Calculated properties

Q: What does r2SCAN give for Sc3Dy2S6 in C2/m?
A: The least plasma energy over polarisations is 3.89 eV, the share of sunlight that a flat surface absorbs is 53 %, the transmittance of daylight through a film 200 nm thick is 8 % and the ratio of the second-greatest to the greatest of the three principal plasma energies is 0.89.

Q: What does HSE06 give for TlSbF4 in P21/m?
A: The electronic permittivity is 2.60, the lowest optical vibration at Γ is -7 cm⁻¹ and the highest vibration at Γ, with the longitudinal shift is 576 cm⁻¹.

Q: What does r2SCAN give for Sn4Na15 in I-43d?
A: The density is 2.44 g/cm³, the energy above competing phases is -27 meV/atom, the cohesive energy is 1.75 eV/atom and the states at Fermi level is 0.56 per eV per atom.

Q: What does r2SCAN give for MoLiKO4 in P1?
A: The calculated band gap is 5.0 eV.

Q: What does r2SCAN give for AgCs2ClF8 in Immm?
A: The electronic permittivity is 2.58, the lowest optical vibration at Γ is 36 cm⁻¹, the highest vibration at Γ, with the longitudinal shift is 646 cm⁻¹, the lowest polar vibration is 44 cm⁻¹ and the static birefringence is 1.21.

Task: estimate the PET-OMAD, harmonic (on a structure that the potential relaxed and DFT didn't) result for Cs6OTe2 in Fm-3m (element: Cs).
Answer: lowest optical phonon at Γ (negative if imaginary) by a learned potential 22 cm⁻¹, highest phonon at Γ without the LO shift by a learned potential 236 cm⁻¹, lowest phonon among the waves that double the cell (negative if imaginary) by a learned potential 22 cm⁻¹, most imaginary phonon (negative, or 0 if there is none) by a learned potential 0 cm⁻¹, top of the phonon spectrum by a learned potential 263 cm⁻¹ and mean phonon frequency by a learned potential 73 cm⁻¹

Q: What does r2SCAN give for Ta2TiSe6 in P-31m?
A: The spin polarisation of the current, negative for the minority spin is 0.0 %, the lowest plasma frequency of any direction is 1.56 eV, the highest plasma frequency of any direction is 4.61 eV, the resistivity times mean free path is 18.0 10⁻¹⁶ Ω m², the resistivity times mean free path, along the best axis is 12.7 10⁻¹⁶ Ω m² and the resistivity times mean free path, along the worst axis is 101.0 10⁻¹⁶ Ω m².

Q: What does HSE06 give for YAgCs2F6 in Fm-3m?
A: The net magnetic moment is 0.0 μB per atom.

Q: What does r2SCAN give for CuHoS2 in Pnma?
A: The volume is 20 Å³ per atom.
In the lab, it shows a volume of 20.76 Å³/atom (diffraction).

Q: What does the free ion's multiplets give for HfNd3Sb5 in P63/mcm?
A: The free f ion's effective moment at 300 K is 3.7 μB.

Q: What does r2SCAN give for RhPdAl2 in P4/mmm?
A: The density is 7.96 g/cm³, the energy above competing phases is 39 meV/atom, the cohesive energy is 5.19 eV/atom and the states at Fermi level is 0.27 per eV per atom.

Task: estimate the r2SCAN+rVV10 result for PdNb9 in R-3m.
Answer: width of the hyperbolic range of photon energy 0.00 eV, chroma C* 6, lightness L* 84, redness a* 2, yellowness b* 6 and least plasma energy over polarisations 4.05 eV

Task: estimate the r2SCAN+rVV10 result for MgGeO3 in R3c.
Answer: net magnetic moment 0.0 μB per atom

Task: estimate the vdW-DF3-opt2 result for Li4Na2S3 in I4/mmm.
Answer: formation energy -1.3 eV per atom

Task: estimate the r2SCAN result for Re2WSe4 in P-1.
Answer: electronic permittivity 11.31, lowest optical vibration 85 cm⁻¹, highest vibration at Γ, with the longitudinal shift 291 cm⁻¹, largest principal refractive index 3.44 and mean Born charge of W 1.48 e

Task: estimate the G₀W₀@r2SCAN (with r2SCAN's spin-orbit coupling added) result for Ba2H3I in P-3m1.
Answer: calculated least direct gap by G0W0 with spin-orbit coupling 4.46 eV and calculated excess of the least direct gap over the band gap by G0W0 with spin-orbit coupling 0.44 eV